## GaAsS2Se2 in P2/m
GGA-PBEsol results
density of states within about 0.2 eV of the Fermi energy: 0.525 states/eV per atom

## KAlHf2O6 in Amm2
LDA results
m_e*: 0.57 m_e

## Mg2ZnO3 in P-6m2, (0001) biaxial strain, ε = +1%
PBE+D2 results
calculated lowest direct bandgap: 2.542 eV

## RhNiAl2 in P4/mmm, (001) biaxial strain, ε = -2.4%
PET-OMat-S (machine-learned potential) results
lowest ω_opt(Γ) (< 0 if imaginary): 145.5 1/cm

## Hf4AuCuAl6 in C2/m, +0.5% biaxial strain in the (001) plane
GGA-PBEsol results
a: 8.930 Å
length of lattice vector b: 5.280 Å
lattice parameter c: 9.077 Å
ρ_calc: 9.399 g/cm³
avg. NN distance r_NN: 2.708 Å
minimum first-shell coordination distance d_min of Al: 2.507 Å

## LiV2O4 in P21/m
GGA-PBE results
formation energy per atom: -2.30 eV/atom

## Al4P3As in Cm
GGA-PBE results
volume per atom: 21.5 A^3/atom

## AuCu3-type LaPd3, (001) biaxial strain, ε = -3%
r²SCAN results
volume per atom: 18.0 A^3/atom
measured: unstrained LaPd3 (Pm-3m): volume = 18.85 Å³/atom (diffraction)

## Cd4SeS3 in Pm-3m
GGA-PBEsol results
volume per atom: 20.3 A^3/atom

## C4Si in R-3m
r²SCAN results
modulus of rigidity (Hill average): 283.6 GPa
E_Hill: 647.9 GPa
elastic tensor component C11: 661.4 GPa
elastic tensor component C12: 113.8 GPa
elastic tensor component C13: 80.74 GPa

## WSSe, freestanding sheet
PET-OMAD-S (machine-learned potential) results
average two-dimensional elastic modulus E_2D: 127.7 N/m

## Ga6AlSb7 in Imm2, external pressure of 1.5 GPa
r²SCAN results
calculated lowest direct bandgap: 0.765 eV

## Ni in Fm-3m
SevenNet-0 (machine-learned potential) results
incompressibility: 225 GPa
measured: bulk modulus = 177 GPa (fcc)

## NbSnS2Se2 in P3m1
rev-vdW-DF2 results
a: 3.600 Å
lattice parameter c: 11.98 Å
ρ_calc: 5.357 g/cm³
avg. NN distance r_NN: 2.585 Å

## YGaN2 in P3m1
GGA-PBEsol results
incompressibility: 132 GPa

## monoclinic Na2CO3
PBE0@PBE results
calculated VBM–CBM gap: 6.46 eV